DFT results

Within r2SCAN+D3(BJ), C11H24Cl6In2Te2 [P-1] is found to have a mean electron mass of 1.71 electron masses.
Within PET-OMat-S+D3(BJ) (machine-learned potential), Zn5STe4 [Imm2] is found to have a lowest optical phonon at the zone centre (negative if imaginary) of 39.85 cm⁻¹.
vanadium ditelluride [P6_3mc] (+0.75% biaxial strain in the (0001) plane) was studied in BEEF-vdW (remark: doubtful), where its volume equals 27.8 Å³ per atom. Measurements on unstrained VTe2 (C2/m) find a volume of 24.47 Å³/atom (diffraction).
Within PET-MAD-S 1.6 (machine-learned potential), InGa4AlSb6 [Pmm2] is found to have an energy of formation of -0.23 eV per atom.
Within r²SCAN, MnRu5Si4 [P4/mmm] (remark: not the ground state) is found to have a bulk modulus of 250 GPa.
Within TM, TaNbIr6 [P-6m2] (+3% biaxial strain in the (0001) plane) is found to have a volume of 15.3 Å³ per atom.
Within PBEsol, Nb4Mo2C3 [P3m1] is found to have an energy of formation of -0.44 eV per atom.
MgPbP2 [I-42d] (+1.6% uniaxial strain along [001]) was studied in HSE06, where its mean electron mass equals 0.11 electron masses.
Within HSE06+D3, CO2-III [Cmce] (at 4 GPa) is found to have a volume of 11.8 Å³ per atom. As measured, CO2 (Pa-3) at ambient pressure has a volume of 14.82 Å³/atom (150 K, diffraction).
Mg8Ag6AlSn [I4/mmm] was studied in HISS, where its theoretical band gap equals 0.00 eV.
NaAc2FeO6 [Fm-3m] was studied in PBEsol+SOC (remark: not the ground state), where its theoretical band gap equals 0.55 eV.
MgZn5S3Te3 [P3m1] was studied in MACE-MPA-0 (machine-learned potential), where its volume equals 25.5 Å³ per atom.
Within MS0, Ta2Co3NiSi6 [R3m] (at 12 GPa) is found to have a density of states within about 0.4 eV of the Fermi level of 0.330 states/eV per atom.
TiNbRh6In4 [Cmmm] was studied in r²SCAN, where its theoretical band gap equals 0.00 eV.
PdCo7Ge4 [P-3m1] was studied in MACE-MPA-0 (machine-learned potential), where its volume equals 12.1 Å³ per atom.
Within PBEsol, Ti5Mo [P6/mmm] is found to have a density of states within about 0.2 eV of the Fermi level of 1.134 states/eV per atom.
InAl3P3N [Pmm2] was studied in PET-MAD-S 1.6 (machine-learned potential), where its volume equals 18.5 Å³ per atom.
DyCuPb [P4_2/mmc] was studied in HISS (remark: doubtful: it includes the strain energy of another functional's geometry), where its energy relative to the F-43m order equals -399.0 meV/atom.
Within SCAN+rVV10, CuAl6 [C2/m] (at 5 GPa) is found to have a theoretical band gap of 0.00 eV.
Within PBEsol, Zn2SnGeW2O12 [P-3] is found to have an energy of formation of -1.80 eV per atom.
In5Al3PSb7 [Pmm2] was studied in r²SCAN, where its volume equals 31.6 Å³ per atom.
Within MGGAC, Fe4STe3 [P4mm] (+3% biaxial strain in the (001) plane) is found to have a density of states within about 0.2 eV of the Fermi level of 0.810 states/eV per atom, a spin polarisation near the Fermi level of -23.68 % and a largest spin moment on one atom of 2.905 μB.
Within MACE-MPA-0 (machine-learned potential), Pb2LaTaO6 [C2/m] is found to have an energy of formation of -2.48 eV per atom.
Pb4HgS3Se2 [I4mm] was studied in revTPSS (remark: doubtful: it includes the strain energy of another functional's geometry), where its energy of formation equals -0.44 eV per atom.